Computed values

[WC] Hg₃BeO₄ [I-42m, #121] (remark: doubtful): density of states within about 0.2 eV of the Fermi level = 0.070 states/eV per atom
[DFT-PBEsol] wurtzite InSb [P6₃mc, #186]: volume = 35.1 Å³ per atom [experiment: InSb (F-43m): volume 34.12 Å³/atom (diffraction)]
[revPBE+D3(BJ)] InSbSTe₂, nanosheet (remark: doubtful): electron affinity = 4.11 eV
[mBJ] theta-Al2O3 [C2/m], -1% uniaxial strain along [001]: mean electron mass = 0.43 electron masses
[DFT-PBE] AgAl5 [C2/m]: density of states within about 0.2 eV of the Fermi level = 0.343 states/eV per atom
[MACE-MPA-0 (machine-learned potential)] ordered Mg₀.₅Zn₀.₅O [R-3m, #166], +1.6% isotropic strain within the (0001) plane: energy relative to the unstrained cell = 5.142 meV/atom, mean in-plane stress, positive in tension = 5.067 GPa
[DFT-PBEsol] Sn₆AgAu₅ [P-3m1, #164]: density = 11.10 g/cm³, mean distance to the nearest neighbour = 2.805 Å, lattice constant a = 4.334 Å, lattice constant c = 16.60 Å, mean distance from the Ag site to its 8 nearest neighbours = 2.852 Å
[DFT-PBEsol] Ni₅PtCo₂ [P4/mmm, #123]: density = 11.39 g/cm³, mean distance to the nearest neighbour = 2.462 Å, lattice constant a = 3.543 Å, lattice constant c = 7.041 Å, mean distance from the Co site to its 12 nearest neighbours = 2.501 Å
[DFT-PBE] InNaO₂ [R-3m, #166]: volume = 15.8 Å³ per atom
[DFT-PBEsol] ZrNb₃CN₃ [Pm, #6], +1.2% isotropic strain within the (001) plane: density of states within about 0.2 eV of the Fermi level = 0.408 states/eV per atom, energy relative to the unstrained cell = 6.080 meV/atom, mean in-plane stress, positive in tension = 7.479 GPa
[DFT-PBEsol] HfB [Fm-3m, #225], cell parameters taken from HfC (remark: doubtful): elastic constant C44 = 65.70 GPa
[DFT-PBE] ZnMg₂O₃ [P-3m1, #164], +1% axial strain in the [0001] direction: energy relative to the unstrained cell = 0.781 meV/atom, uniaxial stress, positive in tension = 2.825 GPa
[DFT-PBE] InAl3Sb4 [Pmm2], -1.5% biaxial strain in the (100) plane: lattice constant a = 4.526 Å, lattice constant b = 8.822 Å, lattice constant c = 6.214 Å, density = 4.570 g/cm³, mean distance to the nearest neighbour = 2.691 Å, shortest distance from In to its first shell of neighbours = 2.821 Å
[rigid-ion Morse (force field)] ZrO₂ [Pca2₁, #29], -1% isotropic strain within the (001) plane: energy relative to the unstrained cell = 4.517 meV/atom, mean in-plane stress, positive in tension = -6.437 GPa
[DFT (LDA)] ordered Sr₀.₅Ca₀.₅F₂ [P4/mmm, #123]: volume = 13.9 Å³ per atom
[DFT (LDA)] FeCuBaYO₅ [P4mm, #99]: net moment = 0.44 μB per atom